crystal  space group  observed  theory  result
cobalt aluminum oxide (CoAlO3)  Pna21, #33  -  HSE  calculated minimum direct band gap 3.94 eV
bismuth niobium oxide (BiNbO4)  C2/c, #15  BiNbO4 (P-1): optical gap 3.36 eV (at an unstated temperature, by diffuse reflectance, on a polycrystal)  HSE  calculated minimum direct band gap 3.81 eV
Cs2KY4CuTa8O28  C2  -  HSE  calculated minimum direct band gap 3.11 eV; calculated band gap including spin-orbit coupling 2.97 eV; theoretical density 6.77 g/cc; signed distance to the hull of all other phases (positive above) 56 meV/atom
CsAgHg2Si2Te6  P2/c, #13  -  r2SCAN+rVV10  calculated minimum direct band gap 1.42 eV
CrSi2P4  R3m  -  HSE  calculated minimum direct band gap 0.99 eV
Ba3Ti2Nb2O12  R3m  -  r²SCAN  calculated minimum direct band gap 2.76 eV
bismuth copper oxide (BiCuO2)  P21/m, #11  -  HSE  calculated minimum direct band gap 2.47 eV; calculated band gap including spin-orbit coupling 1.99 eV; theoretical density 7.50 g/cc; signed distance to the hull of all other phases (positive above) 29 meV/atom
lithium strontium arsenide (LiSrAs)  P-6m2, #187  -  HSE  calculated minimum direct band gap 1.50 eV; calculated band gap including spin-orbit coupling 1.12 eV